At the DFT (LDA) level, L12 PtNi₃ [Pm3̄m, No. 221] shows a net magnetic moment μ of 0.5 μB/atom. When PtNi3 (Pm-3m) is measured, the saturation moment per atom is 0.415 μB (Cu3Au type, 0 K, ordered state).

According to MACE-MPA-0 (machine-learned potential), V₄InGaC₂ [P3̄m1, No. 164] (periodic 2/2 multilayer) has a cell volume per atom of 13 Å³/atom.

At the DFT-PBEsol level, niobium arsenide [I4₁md, No. 109] shows a cell volume per atom of 17 Å³/atom. In the lab, it shows a volume of 17.39 Å³/atom (diffraction).

At the DFT (r2SCAN) level, Ta₆AgAu [P4/mmm, No. 123] (periodic 1/1 multilayer) shows a calculated density of 16.18 g/cm³, a mean distance to the closest neighbouring atom of 2.834 angstrom, a lattice parameter a of 3.365 angstrom, a cell length c of 12.60 angstrom, a mean interatomic distance between gold and its 14 nearest neighbouring atoms of 3.058 angstrom and a mean interatomic distance between silver and its 14 nearest neighbouring atoms of 3.070 angstrom.

According to DFT (r2SCAN), Fe2InS2 [I4/mmm] has a calculated bandgap of 0.0 eV.

According to r2SCAN+D3(BJ), CuAuS₂F₂ [P2/m, No. 10] (periodic 1/1 multilayer) has an E_form of -0.6 eV/atom.

According to hybrid DFT (HSE06), Y₂RuZnC [P4/mmm, No. 123] has a D(E) averaged from about 0.4 eV below to about 0.4 eV above E_F of 0.254 states/eV per atom.

According to DFT (r2SCAN), Sc₃Bi₂Te [P3̄m1, No. 164] has a calculated density of 7.078 g/cm³, a mean distance to the closest neighbouring atom of 2.978 angstrom, a lattice parameter a of 4.221 angstrom, a cell length c of 10.34 angstrom and a mean interatomic distance between bismuth and its 6 nearest neighbouring atoms of 2.982 angstrom.